Computed values

Formula; Space group; Method; Formation energy [eV per atom]; experiment
CaWON2; Pna21; r2SCAN meta-GGA; -1.6; -
chalcopyrite CuInS2; I-42d; r2SCAN meta-GGA; -0.6; formation enthalpy = -221.7 kJ/mol
Ni2IrPt2; No. 12; r2SCAN+rVV10; 0.0; -
MgSi8C8; R-3m; r2SCAN meta-GGA; -0.3; -
Tc5Si3; I4/mcm; DFT (PBEsol); -0.4; -
W2RhPt3; No. 25; r2SCAN meta-GGA; -0.3; -
L12 PtAu3; No. 221; r2SCAN meta-GGA; 0.0; -
SrHo2Te3; P-3m1; r2SCAN meta-GGA; -1.7; -